Computed values

ZrSn2S3Se3 (No. 156), biaxial ε_∥ = +0.5%, (0001) plane by HSE06+D3(BJ) → average volume per atom 23.2 Å³ per atom
Ruddlesden–Popper Sr3Ti2O7 (I4/mmm), -1.6% biaxial strain in the (001) plane by r²SCAN → calculated bandgap 2.46 eV; vs experiment: unstrained Sr3Ti2O7 (I4/mmm): band gap 3.14 eV (powder, UV-visible diffuse reflectance)
NaBiF4 (No. 141) by SevenNet-l3i5 (machine-learned potential) → incompressibility 59 GPa
Hg2AgAlTe4 (I-42m) by PBEsol+D3(BJ) (remark: doubtful: the gap is so narrow that the bands may be crossed or inverted) → calculated bandgap 0.10 eV
La3MnSb (No. 99) by r²SCAN → density of states within about 0.2 eV of the Fermi energy 0.635 states/eV per atom
BaSnF6 (No. 225), biaxial ε_∥ = -0.8%, (001) plane by HSE06 → calculated bandgap 8.23 eV
Ni3Au2Bi (No. 187) by SevenNet-0 (machine-learned potential) → average volume per atom 16.8 Å³ per atom
Mg2HfZn3 (P4/mmm) by r²SCAN → density of states within about 0.2 eV of the Fermi energy 0.358 states/eV per atom, intraband plasma frequency ω_p (isotropic average) 4.813 eV, ab-plane unscreened plasma frequency 5.155 eV, ω_p ∥ c 4.042 eV, direction-averaged resistivity scaling figure of merit (ρ_0λ) 15.30 10⁻¹⁶ Ω m², ρλ figure of merit for basal-plane transport 13.75 10⁻¹⁶ Ω m²